{"compound": "Sn2SeTe", "space_group": "#12", "system": "nanosheet, 2 ML", "method": "LDA", "E_vac − E_VBM [eV]": 4.50}
{"compound": "ZrTiN2Cl2", "space_group": "P2/m", "system": "sheet, 2 layers", "method": "r²SCAN", "E_vac − E_VBM [eV]": 6.91}
{"compound": "2H-WS2", "system": "nanosheet, 5 ML", "observed": "WS2 (R3m): ionisation energy = 5.74 eV (film, 1 layer)", "method": "HSE06@PBE", "E_vac − E_VBM [eV]": 5.31}
{"compound": "CoF3", "space_group": "R-3c", "system": "(10-10) surface, 7.4 Å film", "method": "PBE", "remark": "not the ground state", "E_vac − E_VBM [eV]": 7.87}
{"compound": "α-quartz SiO2", "space_group": "P3221", "system": "(0001) surface, 5.5 Å film", "observed": "SiO2 (amorphous): ionisation energy = 9.4 eV", "method": "PBE", "E_vac − E_VBM [eV]": 8.25}
{"compound": "WSSe", "space_group": "#160", "system": "nanosheet, 2 ML", "method": "PBE", "remark": "doubtful", "E_vac − E_VBM [eV]": 5.64}
{"compound": "AlTaO4 (001) surface", "space_group": "#12", "system": "18.6 Å slab", "method": "PBE", "E_vac − E_VBM [eV]": 6.84}
{"compound": "Si3N4", "system": "(0001) surface slab, thickness of about 7 Å, with substitution of the outermost N by Sb", "method": "PBE+D3(BJ)", "E_vac − E_VBM [eV]": 5.22}
{"compound": "YSc2InN4", "space_group": "I-4m2", "system": "(100) surface, 4.6 Å film", "method": "PBE", "E_vac − E_VBM [eV]": 3.56}
{"compound": "Al2PAs (11-20) surface", "space_group": "#160", "system": "11.8 Å slab", "method": "r²SCAN", "E_vac − E_VBM [eV]": 5.79}
{"compound": "wurtzite AlN (10-10) surface", "system": "5.4 Å slab", "observed": "AlN (P63mc): ionisation energy = 9.5 eV (air-exposed epitaxial film, unchanged after sputter and anneal, synchrotron ARUPS)", "method": "LDA", "E_vac − E_VBM [eV]": 5.94}
{"compound": "NaBiAsBr", "space_group": "#160", "system": "nanosheet, 1-layer-thick film", "method": "LDA", "remark": "doubtful", "E_vac − E_VBM [eV]": 4.42}
{"compound": "rock-salt PbTe", "space_group": "Fm-3m", "system": "(110) surface, 11.5 Å film", "observed": "PbTe (Fm-3m): ionisation energy = 5 eV (sum of gap and electron affinity)", "method": "vdW-DF2", "E_vac − E_VBM [eV]": 4.62}
{"compound": "4H-SiC", "space_group": "P63mc", "system": "(10-10) surface, 10.7 Å film, hydrogen-capped", "method": "HSE06@PBE", "E_vac − E_VBM [eV]": 5.61}
{"compound": "Sb4Se3Te3", "space_group": "#10", "system": "nanosheet, 1-layer-thick film", "method": "rev-vdW-DF2", "E_vac − E_VBM [eV]": 5.24}
{"compound": "Sr2OS (11-20) surface", "space_group": "#166", "system": "5.9 Å slab", "method": "PBE", "E_vac − E_VBM [eV]": 3.33}